Simulation summary

According to DFT-LDA, YCdInO4 (R3m) has a calculated energy band gap of 1.1 eV.
According to GGA-PBE, YCoGa5 (P4/mmm) has a cell volume per atom of 17 Å³/atom.
According to HSE06@PBE, a sheet of GeSe has a calculated energy band gap of 1.3 eV.
At the SCAN level, InS (P63/mmc) shows a calculated minimum direct band gap of 1.169 eV. Experiment gives InS (Pnnm) a smallest direct gap of 2.45 eV (single crystal, 290 K, electroreflectance).
At the GW (G0W0@PBE) level, Al3PAsSb (P3m1) shows a calculated energy band gap of 1.1 eV.
According to GGA-PBE, TaNbO5 (P21/m) (-1.5% isotropic strain within the (001) plane) has a lattice parameter along the a axis of 3.813 Å, a unit-cell parameter b of 7.637 Å, a c-axis length of 6.832 Å, a crystal density of 6.072 g/cm³, a mean NN distance of 1.915 Å and a shortest Nb–neighbor distance in the first coordination shell of 1.893 Å.
At the GGA-PBE level, Fe2C (Pnnm) (collinear AFM, moments changing sign from one (001) plane to the next) shows a net magnetic moment μ of 0.0 μB per atom. In experiments on Fe2C (χ, C2/c), the saturation moment per atom is 1.17 μB.
According to TPSS, ordered AlSb0.25As0.75 (P-43m) has an electron effective mass of 0.17 mₑ.
At the GFN1-xTB (tight binding) level, PtS2 (P-3m1) (+1% uniaxial strain parallel to [1-100]) (remark: without LO-TO splitting) shows a highest-frequency Γ mode without LO–TO splitting of 450 cm-1. When PtS2 (P-3m1) is measured, the highest zone-centre phonon is 343 cm⁻¹ (film, Raman).
According to PBE+U, Ag6CuVF12 (R-3) has a cell volume per atom of 16 Å³/atom.
At the LAK level, La2RuScO6 (P4/mmm) (pressure: 3 GPa) shows a calculated energy band gap of 0.0 eV.
According to GGA-PBEsol, TaNbO4 (Cmmm) (at 4 GPa) has a DOS within ~0.2 eV of E_F of 0.469 states/eV per atom.
According to r2SCAN meta-GGA, ordered Si0.75Sn0.25 (P-4m2) (+0.8% isotropic strain within the (001) plane) has a calculated energy band gap of 0.5 eV.
According to GGA-PBEsol, ScVZn2 (P4/mmm) (lattice parameters set to ScVCu2 values) has a mean NN distance of 2.626 Å and an average distance from the Zn site to its 13 nearest neighbors of 2.806 Å.
According to MACE-MPA-0 (machine-learned potential), ordered Ge0.375Si0.625 (P3m1) (biaxially strained by -3% in the (0001) plane, cell otherwise fixed) has a strain-induced change in total energy of 26.16 meV atom⁻¹ and a direction-averaged in-plane stress σ_ip (positive for tension) of -6.889 GPa.
At the AM05 level, ilmenite-type CdSnO3 shows a calculated minimum direct band gap of 1.360 eV. In the lab, CdSnO3 (R-3) shows a band gap of 3.07 eV (ilmenite).
According to AM05, ordered Mg0.5Hg1.5GeSe4 (C2) (-0.8% isotropic strain within the (001) plane) has a calculated minimum direct band gap of 0.487 eV.
According to GGA-PBEsol, Fe3Ga3N4Cl4 (Imm2) (+2.4% isotropic strain within the (001) plane) has a d_max from N to its first coordination shell of 2.040 Å and a perpendicular strain ε_⊥ along the (001) normal of -2.832 %.
According to r2SCAN meta-GGA, Li4Mn3GaO8 (C2) has a net magnetic moment μ of 0.2 μB per atom.
At the GGA-PBE level, RhCo (P-6m2) (-1% isotropic strain within the (0001) plane) shows a net magnetic moment μ of 1.3 μB per atom.
At the GGA-PBEsol level, Pb2SSe (R-3m) (at 2 GPa) shows a dilatation ΔV/V of -3.217 %.
At the GGA-PBEsol level, RbNa5S6 (Amm2) (-1.5% isotropic strain within the (010) plane) shows an electron effective mass of 0.32 mₑ.
According to GGA-PBEsol, Cd3SSe2 (Immm) has a formation enthalpy of -0.5 eV atom⁻¹.
At the PW91 level, ScAg2 (I4/mmm) shows a lowest zone-centre optic mode frequency (negative when imaginary) of 126.8 cm-1.
At the PET-OMat-S (machine-learned potential) level, MgLu2S4 (Fd-3m) (+1.2% biaxial strain in the (001) plane) shows a cell volume per atom of 24 Å³/atom. Measurements on unstrained MgLu2S4 (Fd-3m) find a volume of 23.44 Å³/atom (diffraction).
According to GGA-PBEsol, LuTaO4 (P-4m2) (at 4.5 GPa) has a lattice parameter along the a axis of 3.508 Å, a c-axis length of 5.171 Å, a crystal density of 10.96 g/cm³, a mean NN distance of 2.065 Å and an average distance from the Lu site to its 4 nearest neighbors of 2.119 Å. As measured, LuTaO4 (phase not stated) at ambient pressure has a density of 9.75 g/cm³.
According to GGA-PBEsol, HfZrSiGe (Pm) has a cell volume per atom of 17 Å³/atom.
At the DFT-LDA level, KLaTi2O6 (P4/mmm) (remark: doubtful) shows a directionally averaged hole effective mass (harmonic mean) of 1.156 mₑ.
At the DFT-LDA level, Hf3VCN3 (I4mm) (remark: doubtful) shows a DOS within ~0.2 eV of E_F of 0.436 states/eV per atom.
According to GGA-PBEsol, ordered SnSe0.5Te0.5 (Cm) (-0.75% uniaxial strain parallel to [001]) has a cell volume per atom of 29 Å³/atom.
According to MACE-MPA-0 (machine-learned potential), BaMnPBi (I4/mmm) (remark: not the ground state) has a cell volume per atom of 27 Å³/atom.
At the GFN1-xTB (tight binding) level, 51R-SiC (+1.5% isotropic strain within the (0001) plane) shows a calculated minimum direct band gap of 3.007 eV. When unstrained SiC (3C, F-43m) is measured, the smallest direct gap is 6.0 eV (298 K).